First-principles data

PBE run on ZrSi2N4 (space group Pm, #6), -1.2% uniaxial strain along [010] (remark: doubtful: the k-points may have missed a band edge, or a crossing of bands) finished: me* = 1.12 m₀
r²SCAN+rVV10 run on Sn3ZnO4, sheet finished: calculated band gap = 2.90 eV
revPBE run on ZrTaC2 (space group P4/mmm) finished: calculated band gap = 0.00 eV
PBEsol run on ordered ZnS0.75Se0.25 (space group Pm, #6) (remark: without LO-TO splitting) finished: highest phonon wavenumber at q = 0 (without LO–TO splitting) = 329 1/cm
r²SCAN+SOC run on HfTa2Nb2C5 (space group P1, #1), P1 order finished: calculated band gap = 0.00 eV
SCAN run on YSc2N3 (space group I4/mmm, #139) finished: calculated band gap = 0.35 eV
PBE+D3(BJ) run on ScB5N6 (space group P3m1) finished: crystal density = 2.410 g/cm³, average nearest-neighbor distance = 1.552 Å, unit-cell edge length a = 2.567 Å, cell length c = 22.10 Å, average distance from the Sc site to its 3 nearest neighbors = 1.904 Å
PBEsol run on Fe3Co2Ni2 (space group Cm) finished: unit-cell edge length a = 8.393 Å, unit-cell edge length b = 3.955 Å, cell length c = 4.608 Å, crystal density = 8.793 g/cm³, average nearest-neighbor distance = 2.374 Å, angle between the a and c axes of the conventional cell = 95.98 deg
HSEsol run on ordered Sc0.5Ga0.5N (space group P3m1, #156), +1.5% biaxial strain in the (11-20) plane finished: calculated band gap = 3.28 eV
SevenNet-l3i5 (machine-learned potential) run on EuGaAl3 (space group I-4m2, #119), -2% biaxial strain in the (001) plane finished: mean atomic volume = 21.0 Å³ per atom
Stillinger-Weber (force field) run on Cd2Zn3S3Se2 (space group R3m, #160), +1.6% biaxial strain in the (0001) plane finished: mean atomic volume = 23.5 Å³ per atom
PBEsol run on In2GaAlO6 (space group P-6m2, #187), +2.4% uniaxial strain along [0001] finished: average transverse strain = -0.688 %
GFN1-xTB (tight binding) run on thiospinel CuTi2S4 (space group Fd-3m), -1% biaxial strain in the (001) plane finished: mean atomic volume = 17.7 Å³ per atom [measured: unstrained CuTi2S4 (Fd-3m): volume 17.89 Å³/atom (293 K, diffraction)]
PBEsol run on SrAl2HfO6 (space group P4/mmm, #123) (remark: doubtful: it includes the strain energy of another functional's geometry) finished: formation energy per atom = -3.21 eV atom⁻¹
PBEsol run on hcp Pd (space group P63/mmc, #194), +2% biaxial strain in the (10-10) plane (remark: without LO-TO splitting) finished: highest phonon wavenumber at q = 0 (without LO–TO splitting) = 206 1/cm
LDA run on defect chalcopyrite CdAl2Te4 (space group I-4, #82), +3% biaxial strain in the (001) plane finished: me* = 0.20 m₀
HSE06@PBE run on theta-Al2O3, +1% biaxial strain in the (001) plane finished: calculated min. direct gap = 6.383 eV [measured: unstrained Al2O3 (corundum, R-3c): band gap 9.1 eV (300 K, normal-incidence specular reflectance)]
MACE-MPA-0 (machine-learned potential) run on HfGeO4 (space group P4/nbm) finished: wavenumber of the lowest-lying optical phonon at the Brillouin zone centre (negative if imaginary) = 115.7 1/cm
LDA run on PbZn2I6 (space group R3m, #160) finished: harmonic mean of the directional hole effective masses = 0.784 m₀
PBE run on ordered InP0.6As0.4 (space group I-4m2, #119) finished: wavenumber of the lowest-lying optical phonon at the Brillouin zone centre (negative if imaginary) = 37.59 1/cm
PBEsol run on BiSb5Se2Te7, two-dimensional structure (remark: doubtful) finished: ionization potential (IP) = 5.09 eV
mBJ run on CsRbCd2F6 (space group Fm-3m, #225), +2% uniaxial strain along [111], other dimensions held (remark: doubtful) finished: harmonic mean of the directional hole effective masses = 1.311 m₀
PBE run on Ti2CN (space group P4/mmm, #123), +1.6% uniaxial strain along [100] finished: electronic density of states near the Fermi level (within about 0.2 eV) = 0.325 states/eV per atom, mean Fermi velocity ⟨vF⟩ = 5.884 10⁵ m/s, E(ε) − E(0) = 3.639 meV atom⁻¹, stress along the uniaxial loading direction (positive for tension) = 7.277 GPa
r²SCAN run on ordered ZrS0.25Se1.75, two-dimensional structure finished: ionization potential (IP) = 6.06 eV
SCAN run on Fe2CoPd (space group P4/mmm, #123) finished: electronic density of states near the Fermi level (within about 0.2 eV) = 0.439 states/eV per atom, mean Fermi velocity ⟨vF⟩ = 4.652 10⁵ m/s, spin polarisation in the vicinity of the Fermi level = -43.06 %, maximum local spin moment = 3.117 μB
PBEsol run on Li4HgGeO4 (space group C2/m, #12) finished: formation energy per atom = -1.37 eV atom⁻¹
PBEsol run on Bi2FeAlO6 (space group R3, #146), +1.12% shear strain between [0001] and [11-20] finished: maximum local spin moment = 3.950 μB, E(ε) − E(0) = 0.221 meV atom⁻¹, τ = 0.555 GPa
LDA run on SbFeO3 (space group R3m), +4.5% uniaxial strain along [1-100], other dimensions held finished: calculated band gap = 0.00 eV
PBE run on ordered Cd0.5Zn0.5Te (space group R3m, #160), +2% biaxial strain in the (0001) plane, other dimensions held finished: calculated band gap = 0.55 eV
r²SCAN run on InGaTe2 (space group I4/mcm), +2.4% biaxial strain in the (001) plane finished: wavenumber of the lowest-lying optical phonon at the Brillouin zone centre (negative if imaginary) = -37.53 1/cm
r²SCAN run on Ba2ScNbO6 (space group P4/mmm, #123), -0.5% uniaxial strain along [110] finished: calculated min. direct gap = 1.025 eV
LDA run on BiAlO3 (space group R-3, #148), at 4.5 GPa finished: calculated band gap = 2.42 eV